Within r²SCAN, RuTaAs in F-43m is found to have a total (electronic + ionic) dielectric constant of 29.
Within r²SCAN, AgDy3GeS7 in P63 is found to have a total (electronic + ionic) dielectric constant of 16.
Within r2SCAN+rVV10, perovskite barium zirconium sulfide in Pnma is found to have a total (electronic + ionic) dielectric constant of 62. In experiments on it, the static permittivity is 80 (distorted perovskite (GdFeO3 type), single crystal, impedance spectroscopy).
Within r²SCAN, Th3Si(P2O7)4 in P1 is found to have a total (electronic + ionic) dielectric constant of 8.
Within PBEsol, potassium tetrafluoroborate (KBF4) in I-42m is found to have a total (electronic + ionic) dielectric constant of 4.
Cs2B2S3O13 in P21/c was studied in r2SCAN+rVV10, where its total (electronic + ionic) dielectric constant equals 6.
KI2O5F in Pc was studied in r2SCAN+rVV10, where its total (electronic + ionic) dielectric constant equals 10.
Within r2SCAN+rVV10, LiCaYN2 in P3m1 is found to have a total (electronic + ionic) dielectric constant of 22.
Within r²SCAN, SrNaP in P4/nmm is found to have a total (electronic + ionic) dielectric constant of 16.
Ca2SrSb2 in P-3m1 was studied in r2SCAN+rVV10, where its total (electronic + ionic) dielectric constant equals 12.
Nb2NaRbO6 in R3 was studied in r2SCAN+rVV10, where its total (electronic + ionic) dielectric constant equals 43.
TaCsB2O6 in Cm was studied in r²SCAN, where its total (electronic + ionic) dielectric constant equals 20.
copper(I) tetracyanoborate (CuBC4N4) in P-43m was studied in r2SCAN+rVV10, where its total (electronic + ionic) dielectric constant equals 3.
KLiTe in P4/nmm was studied in r2SCAN+rVV10, where its total (electronic + ionic) dielectric constant equals 8.
Within r2SCAN+rVV10, TlNaO in R3m is found to have a total (electronic + ionic) dielectric constant of 13.
Within r²SCAN, TaLi2SbO6 in R3 is found to have a total (electronic + ionic) dielectric constant of 23.
Within r²SCAN, La2TeF4 in R-3m is found to have a total (electronic + ionic) dielectric constant of 16.
Within r²SCAN, jervisite (ScNaSi2O6) is found to have a total (electronic + ionic) dielectric constant of 8.
Within r2SCAN+rVV10, Y3LiSiS7 in P63 is found to have a total (electronic + ionic) dielectric constant of 16.
Within r²SCAN, LaBaNaCl6 in P3 is found to have a total (electronic + ionic) dielectric constant of 9.
NaScTe2 in R-3m was studied in r2SCAN+rVV10, where its total (electronic + ionic) dielectric constant equals 16.
LiSb5S8 in P-1 was studied in r2SCAN+rVV10, where its total (electronic + ionic) dielectric constant equals 41.
La2PbS4 in I-42d was studied in r2SCAN+rVV10, where its total (electronic + ionic) dielectric constant equals 44.
Within r2SCAN+rVV10, ordered CsI1.5Br0.5 in C2/m is found to have a total (electronic + ionic) dielectric constant of 8.
NbK2O3F in I4mm was studied in r2SCAN+rVV10, where its total (electronic + ionic) dielectric constant equals 90.
Within r²SCAN, Ga2BaO3S in Imm2 is found to have a total (electronic + ionic) dielectric constant of 12.
Within r²SCAN, CdClF in P4/nmm is found to have a total (electronic + ionic) dielectric constant of 19.
Within r²SCAN, K2NaLiS2O8 in P3 is found to have a total (electronic + ionic) dielectric constant of 12.
Within r²SCAN, AlCuP4 in P43 is found to have a total (electronic + ionic) dielectric constant of 11.
Na8HfMo6O24 in P21/c was studied in r²SCAN, where its total (electronic + ionic) dielectric constant equals 8.
scheelite thorium germanate was studied in r²SCAN, where its total (electronic + ionic) dielectric constant equals 19.
Within r²SCAN, irarsite (IrAsS) in P213 is found to have a total (electronic + ionic) dielectric constant of 17.